Simulation summary

AM05 run on ordered Cd0.5Hg0.5Se0.5Te0.5 (No. 160) finished: formation enthalpy = -0.3 eV/atom
optB86b-vdW run on Mo (Im-3m), (110) surface, 13.4 Å film finished: DOS near E_F (about ±0.2 eV) = 0.843 states/eV per atom
GGA-PBEsol run on BaTeS2(100) surface (No. 113), 7.2 Å thick finished: ionization potential (IP) = 5.5 eV
r²SCAN run on Ti2Ni2AlP (No. 160), neutral Ti vacancy defect (4-fold site), periodic cell with 24 atoms finished: net spin magnetic moment per cell = 0.003 μ_B, maximum spin magnetic moment on a single atom = 0.001 μ_B
LAK run on trigonal lithium hexafluorozirconate(10-10) surface, 12.9 Å thick (remark: doubtful: it includes the strain energy of another functional's geometry) finished: surface energy γ = 0.4 J/m²
EAM (force field) run on MgAl(11-20) surface (No. 166), 9.2 Å thick finished: surface energy γ = 0.7 J/m²
revPBE run on fcc titanium(111) surface, 9.5 Å thick (remark: doubtful: it includes the strain energy of another functional's geometry) finished: surface energy γ = 1.8 J/m² [experiment: Ti (P63/mmc): mean surface energy = 1.7 J/m²]
GGA-PBE run on L12 ScIn3(111) surface, 7.7 Å thick finished: E_vac − E_F = 4.0 eV
GGA-PBEsol run on TiFe (Pm-3m), (110) surface, 6.2 Å film (remark: doubtful) finished: surface energy γ = 2.9 J/m²
GGA-PBE run on alpha-quartz GeO2 (P3121) finished: a = 5.090 Å, cell length c = 5.768 Å, calculated density = 4.027 g cm⁻³, average distance from each atom to its closest neighbor = 1.767 Å, minimum distance between any two atoms = 1.767 Å [experiment: a = 4.99, c = 5.65 Å (α, quartz type (C8)), density = 4.228 g/cm³ (α-quartz type, 298 K)]
TPSS run on SnSb2Te4 (No. 166), atomically thin sheet, 1-layer finished: electron affinity (EA) = 4.2 eV
GGA-PBE run on Si5C3 (No. 215) (remark: doubtful: it includes the strain energy of another functional's geometry) finished: enthalpy of mixing ΔH_mix with respect to pure Fd-3m carbon and Fd-3m silicon = 159.4 meV per atom
r2SCAN+D3(BJ)-ATM+SOC run on ordered PdPtBr3.5Cl0.5, atomically thin sheet (remark: doubtful: it includes the strain energy of another functional's geometry) finished: mixing enthalpy ΔH_mix with respect to PdPtCl4 and PdPtBr4 in the same 2D structure = 2.039 meV per atom
HSE run on tungsten sulfoselenide (No. 12) finished: computed widest gap in the density of states around E_F = 1.547 eV, computed gap between the highest occupied and lowest unoccupied levels = 1.547 eV [experiment: WSeS (P3m1): optical gap = 1.84 eV (film, 1 layer, photoluminescence band centre)]
r²SCAN run on LaIr3B2 (No. 191) finished: mean atomic volume = 14 Å^3/atom [experiment: volume = 13.82 Å³/atom (diffraction)]
GGA-PBEsol run on HfSnTe4 (No. 74) finished: DOS near E_F (about ±0.4 eV) = 0.503 states/eV per atom
GGA-PBE run on hexagonal close-packed ruthenium(11-20) surface, 5.4 Å thick finished: E_vac − E_F = 4.5 eV [experiment: Ru (hcp, P63/mmc): work function = 4.8 eV (polycrystal)]
GGA-PBEsol run on PdPb2Sn2(100) surface (No. 13), 6.0 Å thick finished: E_vac − E_F = 4.0 eV
DFT-LDA run on Na2Ba6BiSbO12 (No. 148) finished: computed VBM–CBM gap = 2.2 eV
TPSS run on niobium monocarbide (No. 216), Ga incorporated on the Nb sublattice, site fraction 1/16 finished: DOS near E_F (about ±0.4 eV) = 0.473 states/eV per atom
PBE0@PBE run on wurtzite AlSb (P63mc) finished: computed lowest direct band-gap energy E_dir = 2.258 eV [experiment: AlSb (F-43m): smallest direct gap = 2.22 eV (300 K, optical)]
GGA-PBEsol run on Sn2GeSeTe2 (P3m1) (remark: doubtful) finished: harmonic mean of the directional hole effective masses = 0.263 m_0
DFT-LDA run on ordered GeS0.5Se0.5 (No. 26), atomically thin sheet, 1-layer finished: computed lowest direct band-gap energy E_dir = 1.312 eV [experiment: bulk GeS0.5Se0.5 (alloy, Pnma): smallest direct gap = 1.38 eV (polarised absorption and photoreflectance)]
vdW-DF run on ordered Nb0.5Ta0.5Si (No. 25), As incorporated on the Si sublattice (next to 2 Nb, 6 Si and 4 Ta), dopant: As, 25% finished: DOS near E_F (about ±0.4 eV) = 0.610 states/eV per atom
GGA-PBEsol run on TiTaSi4(010) surface (No. 38), 7.1 Å thick finished: DOS near E_F (about ±0.2 eV) = 0.452 states/eV per atom
GGA-PBE run on ordered GeS0.5Te0.5(010) surface (No. 8), 6.0 Å thick finished: average distance from each atom to its closest neighbor = 2.508 Å, distance between the top and bottom atomic planes of the slab = 4.193 Å, minimum distance between any two atoms = 2.225 Å
PET-OMat-S (machine-learned potential) run on HfCoSi (No. 216) finished: polycrystalline shear modulus in the Voigt-Reuss-Hill approximation = 56.60 GPa, isotropic Young's modulus in the Voigt–Reuss–Hill (VRH) scheme = 150.1 GPa, elastic tensor component C11 = 229.5 GPa, elastic tensor component C12 = 101.3 GPa, elastic tensor component C44 = 52.10 GPa, ν (Hill average) = 0.326
r²SCAN run on TiPI (P3m1) (remark: doubtful: it includes the strain energy of another functional's geometry) finished: formation enthalpy = -0.7 eV/atom
r²SCAN run on MnMoN2 (P63/mmc) (remark: doubtful) finished: degree of spin polarisation around E_F = -16.64 %
SCAN run on ordered Sc0.75Ga0.25N (No. 123), neutral Ga-on-Sc antisite defect (site 2 of 2), periodic cell with 32 atoms finished: computed widest gap in the density of states around E_F = 0.954 eV, computed gap between the highest occupied and lowest unoccupied levels = 0.954 eV
GGA-PBE run on silver(111) surface (No. 225), 11.7 Å thick finished: DOS near E_F (about ±0.2 eV) = 0.273 states/eV per atom
HSE run on AlBAs2, (11-20) film, about 9 Å thick ({110} on the underlying cubic axes) finished: electron affinity (EA) = 4.3 eV